PET-OMAD-S+D3(BJ) (machine-learned potential) run on ZrHf2S4Te2 (space group C2/m, monoclinic) finished: average volume per atom = 23.1 A^3/atom
MACE-MPA-0 (machine-learned potential) run on ordered NiSb0.5As0.5 (space group P-6m2, hexagonal) finished: average volume per atom = 16.2 A^3/atom
DFT-PBEsol run on Si6GeC5 (space group C2, monoclinic) finished: average volume per atom = 11.9 A^3/atom
SevenNet-l3i5 (machine-learned potential) run on AlGaO3 (space group Cm, monoclinic) finished: average volume per atom = 10.3 A^3/atom
DFT-PBEsol run on Mg2Zn2S3Te (space group Amm2) finished: average volume per atom = 23.0 A^3/atom
DFT-PBEsol run on CaAs3 (space group C2/m, monoclinic) finished: average volume per atom = 22.2 A^3/atom; vs experiment: CaAs3 (P-1): volume 22.86 Å³/atom (diffraction)
DFT-PBEsol run on TiHf7C5 (space group Cm, monoclinic) finished: average volume per atom = 14.6 A^3/atom
DFT-PBE run on Al2InSb3 (space group P3m1, trigonal) finished: average volume per atom = 31.9 A^3/atom
r²SCAN+D3(BJ) run on rutile IrO2 finished: average volume per atom = 10.5 A^3/atom; vs experiment: volume 10.68 Å³/atom (diffraction)
DFT-PBEsol run on half-Heusler NiDySb finished: average volume per atom = 20.5 A^3/atom; vs experiment: volume 20.92 Å³/atom (diffraction)
MACE-MPA-0 (machine-learned potential) run on ordered In0.25Ga0.5Al0.25P (space group Cm, monoclinic) finished: average volume per atom = 22.3 A^3/atom
PBE+D3(BJ) run on Ba4Cl5F3 (space group Pm, monoclinic) finished: average volume per atom = 26.2 A^3/atom
SevenNet-0 (machine-learned potential) run on MgMnS2 (space group Cm) (remark: not the ground state) finished: average volume per atom = 17.8 A^3/atom
DFT-PBEsol run on Al2SiO5 (space group Cmcm, orthorhombic) finished: average volume per atom = 9.3 A^3/atom; vs experiment: Al2SiO5 (P-1): volume 9.13 Å³/atom (diffraction)
DFT (LDA) run on Mn3S2Se (space group Immm, orthorhombic) finished: average volume per atom = 14.7 A^3/atom
DFT-PBEsol run on cotunnite-type CaH2 (space group Pnma) finished: average volume per atom = 11.4 A^3/atom; vs experiment: volume 12.23 Å³/atom (293 K, diffraction)
PET-MAD-S 1.6 (machine-learned potential) run on Al5PAs4 (space group I-4m2) finished: average volume per atom = 22.4 A^3/atom
SevenNet-l3i5 (machine-learned potential) run on CuLiO2 (space group C2/m, monoclinic) finished: average volume per atom = 9.8 A^3/atom
PET-OMat-S (machine-learned potential) run on delafossite CrAgO2 (remark: not the ground state) finished: average volume per atom = 12.6 A^3/atom; vs experiment: volume 11.90 Å³/atom (diffraction)
DFT (LDA) run on ZnSiN2 (space group R3m, rhombohedral) finished: average volume per atom = 10.2 A^3/atom
MACE-MPA-0 (machine-learned potential) run on ordered InAl0.5Ga0.5O3 (space group R3, rhombohedral) finished: average volume per atom = 11.0 A^3/atom
DFT-PBEsol run on NiKRbF6 (space group F-43m, cubic) finished: average volume per atom = 15.6 A^3/atom
PET-OMat-S (machine-learned potential) run on galena (PbS) (space group Fm-3m, cubic) finished: average volume per atom = 27.0 A^3/atom; vs experiment: volume 25.86 Å³/atom (120 K, diffraction)
PBE+D3 run on B1 AlN finished: average volume per atom = 8.3 A^3/atom; vs experiment: AlN (P63mc): volume 10.43 Å³/atom (diffraction)
DFT-PBEsol run on ordered Ge0.5SiSn0.5C (space group P3m1, trigonal) finished: average volume per atom = 15.5 A^3/atom
SevenNet-0 (machine-learned potential) run on CdPbSeTe (space group Cm, monoclinic) finished: average volume per atom = 29.1 A^3/atom
DFT-PBEsol run on HgAg5ScZr (space group Amm2, orthorhombic) finished: average volume per atom = 18.3 A^3/atom
DFT-PBE run on ordered Ge0.8Sn0.1Si0.1 (space group Cm, monoclinic) finished: average volume per atom = 24.8 A^3/atom
DFT-PBE run on InLi3 (space group Fm-3m, cubic) finished: average volume per atom = 18.3 A^3/atom
DFT-PBE run on Y4HfTi2SnO14 (space group C2/m) finished: average volume per atom = 12.7 A^3/atom
MACE-MPA-0+D3(BJ) (machine-learned potential) run on beta-quartz GeO2 (space group P6222, hexagonal) finished: average volume per atom = 16.5 A^3/atom; vs experiment: GeO2 (P42/mnm): volume 9.26 Å³/atom (diffraction)
MS2 run on ordered K2.5Na0.5Sb (space group P3m1, trigonal) finished: average volume per atom = 40.9 A^3/atom